When CaF2 (Fm-3m) is measured, the highest zone-centre phonon is 320 cm⁻¹ (fluorite, Raman spectroscopy). alpha-calcium fluoride was studied in r²SCAN0 (remark: without LO-TO splitting), where its top optical phonon equals 334 cm-1.